DFT results

HfGeAs (space group P4/nmm, tetragonal) by DFT-r2SCAN → volume 18.4 Å^3/atom
Si (space group P-3m1) by DFT-r2SCAN → volume 20.1 Å^3/atom; vs experiment: volume 23.58 Å³/atom (diffraction)
ZnAlP₃ (space group Pnn2) by DFT-r2SCAN → mass density 3.06 g/cc, decomposition energy (negative if stable) 93 meV atom⁻¹, energy of cohesion 3.45 eV atom⁻¹
FeCoSi$_2$ (space group P2$_1$, monoclinic), (100)-oriented surface by RPBE → non-dissociative H$_2$ adsorption energy with the RPBE functional -0.51 eV
WSi$_2$N$_4$ (space group P6$_3$/mmc, hexagonal), C atom occupying a N lattice site by the study of a defect (r2SCAN+rVV10, against HSE06's band edges) → mid-gap defect formation energy in the most favourable chemical-potential limit 1.33 eV
K$_4$Mo$_{14}$N$_{21}$ (space group P$\bar{6}$, hexagonal) by DFT-r2SCAN → theoretical band gap E$_g$ 0.00 eV
Ra$_2$MgH$_2$O$_2$ (space group I4/mmm, tetragonal), K atom occupying a Ra lattice site by derived from HSE06, and from the study of a defect (r2SCAN, against HSE06's band edges) → depth of the dopant acceptor level from the nearest band edge 1.91 eV
LiSr$_2$Mg$_2$AlN$_4$ (space group P2$_1$/m, monoclinic) by DFT-r2SCAN → ε$_{elec}$ from r2SCAN 5.14
KTa$_6$Si$_6$N$_{15}$ (space group P$\bar{6}$2m, hexagonal) by DFT-r2SCAN (remark: the magnetic order is undecided) → maximum local magnetic moment 0.05 μB, μ$_{0M}$ 0.04 T, absolute DOS spin polarization at E$_F$ 66 %
TiB3O6 (space group C2/m) by DFT-HSE06 → theoretical minimum direct energy gap 3.06 eV
In$_3$AlO$_6$ (space group R$\bar{3}$, rhombohedral) by DFT-r2SCAN → magnetic moment 0.00 μB per atom
Li$_4$Zn$_3$S$_5$ (space group P$\bar{4}$m2, tetragonal) by DFT-r2SCAN → volume 17.3 Å^3/atom